First-principles data

At the r2SCAN meta-GGA level, HfNZnZr (space group Cmcm, No. 63) shows a calculated energy gap of 0.00 eV.

According to HSE06 hybrid DFT, ClO12Re3Sr2 (space group P-1, No. 2) has a calculated energy gap of 4.88 eV.

At the HSE06 hybrid DFT level, AlKO8Se2 (space group P-3, No. 147) shows a calculated energy gap of 5.85 eV.

According to HSE06+D3, Na2CaO2 (space group P-3m1) has a calculated energy gap of 4.69 eV.

At the HSE06 hybrid DFT level, BiO3Sb (space group R3m, No. 160) shows a calculated energy gap of 2.43 eV.

According to vdW-DF-cx, As4BrKO6 (space group P6/mmm, No. 191) has a calculated energy gap of 3.11 eV.

At the HSE06 hybrid DFT level, Cl3CsHg (space group P4/mbm, No. 127) shows a calculated energy gap of 1.35 eV.

According to r²SCAN+rVV10, La3Sb3Sc (space group I4/mmm, No. 139) has a calculated energy gap of 0.00 eV.

According to DD-r²SCANH with spin-orbit coupling, antiperovskite potassium auride oxide has a calculated energy gap of 2.09 eV.

At the r²SCAN+rVV10 level, AlNaSSe (space group Cc, No. 9) shows a calculated energy gap of 3.75 eV.

According to DD-r²SCANH with spin-orbit coupling, Cr3O12RbTl2 (space group C2/m, No. 12) has a calculated energy gap of 3.95 eV.

According to r²SCAN+rVV10, sulfur hexachloride (space group R-3, No. 148) has a calculated energy gap of 0.61 eV.

At the HSE06 hybrid DFT level, Ca3SbP (space group Pm-3m) shows a calculated energy gap of 1.22 eV.

According to G0W0 with spin-orbit coupling, BaCaTe2 (space group R-3m, No. 166) has a calculated energy gap of 2.70 eV.

At the r²SCAN+rVV10 level, Au4Lu (space group I4/m, No. 87) (non-spin-polarized) shows a calculated energy gap of 0.00 eV.

At the r2SCAN meta-GGA level, SrSn2Bi2 (space group R-3m) shows a calculated energy gap of 0.00 eV.

According to r²SCAN+rVV10, antiperovskite HNa3Te has a calculated energy gap of 3.38 eV.

At the r²SCAN+rVV10 level, Sn2P2Se6 (space group R-3) shows a calculated energy gap of 1.11 eV. In the lab, Sn2P2Se6 (Pc) shows a band gap of 2.0 eV (77 K).

At the HSE06 hybrid DFT level, defect chalcopyrite CdAl2S4 (space group I-4) shows a calculated energy gap of 3.92 eV. When it is measured, the band gap is 3.82 eV (single crystal, 295 K, transmittance and reflectance).

According to r2SCAN meta-GGA, Ru3Ti5 (space group Im-3m, No. 229) has a calculated energy gap of 0.00 eV.

At the r²SCAN+rVV10 level, BiLaO2Te (space group P4/nmm, No. 129) shows a calculated energy gap of 0.76 eV.

At the HSE06 hybrid DFT level, Ga2N4SiZn (space group Pmn21, No. 31) shows a calculated energy gap of 4.14 eV.

At the r²SCAN+rVV10 level, Cs2I6SbTl (space group Fm-3m, No. 225) shows a calculated energy gap of 0.79 eV.

According to DD-r²SCANH with spin-orbit coupling, Cu3KS2 (space group P-3m1, No. 164) has a calculated energy gap of 2.54 eV. Experimentally, Cu3KS2 (C2/m) has a band gap of 1.46 eV (powder, UV-vis absorption).